In the lab, NbAs (I41md) shows a volume of 17.39 Å³/atom (diffraction). According to PET-OMAD-S (machine-learned potential), NbAs (niobium arsenide) (space group No. 109) has a volume of 17.2 Å³/atom.
According to GGA-PBEsol, Sr2SnTiO6 (space group P4/mmm) (started as P4/mmm) has a volume of 12.6 Å³/atom.
Experimentally, unstrained HfO2 (P21/c) has a volume of 11.53 Å³/atom (diffraction). According to PET-OMAD-S (machine-learned potential), HfO2 (space group P42/nmc) (+1% uniaxial strain along [001]) has a volume of 11.0 Å³/atom.
According to GGA-PBE, InSc2YN4 (space group No. 139) (-4.5% strain applied along the [110] axis) has a volume of 12.5 Å³/atom.
At the r2SCAN+D3(BJ) level, Sn3MgO4 (space group No. 25) (under an applied pressure of 4.5 GPa) shows a volume of 15.4 Å³/atom.
At the LDA+SOC level, Si2GeSn (space group P3m1) (at 1 GPa) shows a volume of 23.1 Å³/atom.
According to GGA-PBE, AsTaO4 (space group No. 65) has a volume of 12.4 Å³/atom.
At the WC level, half-Heusler TaFeSb (space group F-43m) shows a volume of 17.0 Å³/atom.
Measurements on unstrained SiC (P3m1) find a volume of 10.34 Å³/atom (diffraction). At the GGA-PBE level, 19H-silicon carbide (-0.5% isotropic strain within the (10-10) plane) shows a volume of 10.5 Å³/atom.
At the r²SCAN level, TlCu2LaBa2O7 (space group No. 25) shows a volume of 14.9 Å³/atom.
Experiment gives unstrained Cu2ZnSnS4 (I-4) a volume of 20.02 Å³/atom (293 K, diffraction). At the PET-OMat-S (machine-learned potential) level, stannite CZTS (+0.75% isotropic strain within the (110) plane) shows a volume of 20.5 Å³/atom.
At the PBE+D3(BJ) level, VSe2 (space group P-3m1) shows a volume of 18.8 Å³/atom.